formula, space group, case, experiment, functional, result
ScZrRhCu, "F-43m, no. 216", 6 GPa, -, r²SCAN, length of lattice vector a 6.416 Å; density 7.611 g cm⁻³; ⟨d_NN⟩ 2.778 Å; minimum distance from Zr to its nearest neighbors 2.778 Å; maximum first-shell bond length around zirconium 2.778 Å; relative volume variation -3.971 %
InGa4P5, R3m, +2% uniaxial strain along [0001], -, r²SCAN, length of lattice vector a 3.902 Å; cell length c 49.11 Å; density 4.220 g cm⁻³; ⟨d_NN⟩ 2.396 Å; minimum distance from Ga to its nearest neighbors 2.375 Å; maximum first-shell bond length around gallium 2.391 Å
InAlAsSb, "Pmm2, no. 25", +2.4% uniaxial deformation along [010], -, r²SCAN, length of lattice vector a 4.316 Å; cell length b 4.443 Å; cell length c 12.07 Å; density 4.858 g cm⁻³; ⟨d_NN⟩ 2.626 Å; minimum distance from As to its nearest neighbors 2.510 Å
TaW2MoP4, "P-6m2, no. 187", -, -, r²SCAN, length of lattice vector a 3.253 Å; cell length c 12.89 Å; density 10.81 g cm⁻³; ⟨d_NN⟩ 2.465 Å
AgBS2, "I-42d, no. 122", (001) in-plane biaxial strain of -2%, -, r²SCAN, length of lattice vector a 5.381 Å; cell length c 8.800 Å; density 4.764 g cm⁻³; ⟨d_NN⟩ 2.087 Å; minimum distance from B to its nearest neighbors 1.945 Å; maximum first-shell bond length around boron 1.945 Å
Ag2ZnSnS4, Pc, +1.5% biaxial strain in the (001) plane, "unstrained Ag2ZnSnS4 (pirquitasite, I-4): density 4.822 g/cm³ (X-ray density, natural mineral)", HSE, length of lattice vector a 6.727 Å; cell length b 6.985 Å; cell length c 10.51 Å; density 4.625 g cm⁻³; ⟨d_NN⟩ 2.425 Å; minimum distance from Sn to its nearest neighbors 2.406 Å
bromellite (beryllium oxide), -, -, "a = 2.69 Å, density 2.9 g/cm³ (293 K)", r²SCAN, length of lattice vector a 2.694 Å; cell length c 4.376 Å; density 3.019 g cm⁻³; ⟨d_NN⟩ 1.645 Å; mean nearest-neighbour (NN) distance of beryllium for a coordination number of 4 1.647 Å
InGa3As4, "Pmm2, no. 25", (010) in-plane biaxial strain of -0.5%, -, HSE, length of lattice vector a 4.067 Å; cell length b 8.218 Å; cell length c 5.760 Å; density 5.379 g cm⁻³; ⟨d_NN⟩ 2.477 Å; minimum distance from As to its nearest neighbors 2.450 Å
Tl2GeS, "I-42d, no. 122", -, -, r²SCAN, length of lattice vector a 6.168 Å; cell length c 12.77 Å; density 7.022 g cm⁻³; ⟨d_NN⟩ 2.682 Å
In2MnZnF6, "Fm-3m, no. 225", -, -, r²SCAN, length of lattice vector a 8.346 Å; density 5.300 g cm⁻³; ⟨d_NN⟩ 2.237 Å
HfZrPtSe6, "P3m1, no. 156", (0001) in-plane biaxial strain of +1%, -, r2SCAN+rVV10, length of lattice vector a 3.782 Å; cell length c 17.73 Å; density 7.093 g cm⁻³; ⟨d_NN⟩ 2.631 Å; minimum distance from Hf to its nearest neighbors 2.675 Å; maximum first-shell bond length around hafnium 2.677 Å
LaRuIrP2, "I-4m2, no. 119", -, -, GGA-PBEsol, length of lattice vector a 3.956 Å; cell length c 11.13 Å; density 9.423 g cm⁻³; ⟨d_NN⟩ 2.505 Å
Zr2PtS6, P-3m1, +2% uniaxial strain along [1-100], -, HSE06+D3, length of lattice vector a 3.658 Å; cell length c 17.14 Å; density 4.823 g cm⁻³; ⟨d_NN⟩ 2.494 Å; minimum distance from Pt to its nearest neighbors 2.391 Å; maximum first-shell bond length around platinum 2.406 Å
ScNi4Cu, "F-43m, no. 216", -, -, r²SCAN, length of lattice vector a 6.645 Å; density 7.771 g cm⁻³; ⟨d_NN⟩ 2.475 Å
V9Ti2Re, "Cmmm, no. 65", (010) in-plane biaxial strain of +2%, -, r²SCAN, length of lattice vector a 4.336 Å; cell length b 12.66 Å; cell length c 6.156 Å; density 7.274 g cm⁻³; ⟨d_NN⟩ 2.554 Å; minimum distance from V to its nearest neighbors 2.480 Å
Zn3Cd2In2S8, F222, -2.4% biaxial strain in the (001) plane, -, HSE, length of lattice vector a 10.76 Å; cell length b 10.92 Å; cell length c 11.71 Å; density 4.377 g cm⁻³; ⟨d_NN⟩ 2.365 Å; minimum distance from Zn to its nearest neighbors 2.299 Å
magnesium selenate, "I-4, no. 82", -, -, HSE, length of lattice vector a 5.432 Å; cell length c 7.835 Å; density 2.402 g cm⁻³; ⟨d_NN⟩ 1.679 Å
Y3PdNiCuAl3, "P-6, no. 174", -, -, r²SCAN, length of lattice vector a 7.010 Å; cell length c 4.019 Å; density 5.594 g cm⁻³; ⟨d_NN⟩ 2.715 Å
Ca4PbTe5, "I4/mmm, no. 139", 1 GPa, -, r²SCAN, length of lattice vector a 4.502 Å; cell length c 31.86 Å; density 5.170 g cm⁻³; ⟨d_NN⟩ 3.167 Å; minimum distance from Te to its nearest neighbors 3.156 Å; maximum first-shell bond length around tellurium 3.233 Å
MnAlF5, "Immm, no. 71", -, MnAlF5 (Ama2): density 3.52 g/cm³ (pycnometry), HSE, length of lattice vector a 3.599 Å; cell length b 6.306 Å; cell length c 7.593 Å; density 3.409 g cm⁻³; ⟨d_NN⟩ 1.829 Å; minimum distance from F to its nearest neighbors 1.778 Å
SiSeS, "P2/m, no. 10", -, "SiSeS (phase not stated): density 2.63 g/cm³ (orthorhombic, shock-synthesised)", r2SCAN+D3(BJ), length of lattice vector a 5.835 Å; cell length b 3.380 Å; cell length c 6.043 Å; density 3.878 g cm⁻³; ⟨d_NN⟩ 2.357 Å; angle between the a and c axes of the conventional cell 91.10 degrees
LiGaSeS, "I212121, no. 24", (001) in-plane biaxial strain of +0.75%, -, r²SCAN, length of lattice vector a 5.699 Å; cell length b 5.830 Å; cell length c 10.45 Å; density 3.592 g cm⁻³; ⟨d_NN⟩ 2.364 Å; maximum first-shell bond length around sulfur 2.461 Å
In3Al3P2Sb4, "P3m1, no. 156", 6 GPa, -, r²SCAN, length of lattice vector a 4.203 Å; cell length c 20.87 Å; density 5.067 g cm⁻³; ⟨d_NN⟩ 2.519 Å; minimum distance from Al to its nearest neighbors 2.327 Å; maximum first-shell bond length around aluminum 2.602 Å
Nb4Rh, "I4/m, no. 87", -, -, r²SCAN, length of lattice vector a 7.183 Å; cell length c 3.317 Å; density 9.208 g cm⁻³; ⟨d_NN⟩ 2.796 Å
D022 MoNi3, "I4/mmm, no. 139", -, -, r²SCAN, length of lattice vector a 3.544 Å; cell length c 7.362 Å; density 9.773 g cm⁻³; ⟨d_NN⟩ 2.506 Å; minimum Mo–neighbor distance d_min 2.506 Å
Zn6S4SeTe, "P3m1, no. 156", -, -, r²SCAN, length of lattice vector a 3.929 Å; cell length c 19.30 Å; density 4.681 g cm⁻³; ⟨d_NN⟩ 2.364 Å
scandium monogermanide, "Cmcm, no. 63", (001) in-plane biaxial strain of -0.8%, "ScGe (Cmcm): a = 4.007, b = 10.06, c = 3.762 Å (powder, diffraction, on the paper's own axes)", r²SCAN, length of lattice vector a 3.976 Å; cell length b 10.01 Å; cell length c 3.787 Å; density 5.183 g cm⁻³; ⟨d_NN⟩ 2.675 Å; minimum distance from Sc to its nearest neighbors 2.740 Å
Ba2ZrTiO6, Fm-3m, -, -, r²SCAN, length of lattice vector a 8.190 Å; density 6.162 g cm⁻³; ⟨d_NN⟩ 2.181 Å
TiTa4Mo, "C2/m, no. 12", -1.5% uniaxial deformation along [100], -, r²SCAN, length of lattice vector a 10.14 Å; cell length b 3.247 Å; cell length c 6.647 Å; density 13.85 g cm⁻³; ⟨d_NN⟩ 2.772 Å; minimum distance from Mo to its nearest neighbors 2.715 Å
IrPt3Rh4, "R-3m, no. 166", 3 GPa, -, r²SCAN, length of lattice vector a 5.441 Å; cell length c 13.31 Å; density 17.36 g cm⁻³; ⟨d_NN⟩ 2.718 Å; minimum distance from Rh to its nearest neighbors 2.718 Å; maximum first-shell bond length around rhodium 2.721 Å
RbNaCdSe2, "I-4m2, no. 119", -, -, r²SCAN, length of lattice vector a 4.504 Å; cell length c 14.48 Å; density 4.282 g cm⁻³; ⟨d_NN⟩ 2.962 Å
HfTi2S6, P-31m, -, -, r2SCAN+D3(BJ), length of lattice vector a 6.035 Å; cell length c 5.760 Å; density 4.265 g cm⁻³; ⟨d_NN⟩ 2.441 Å; minimum distance from S to its nearest neighbors 2.432 Å; maximum first-shell bond length around sulfur 2.515 Å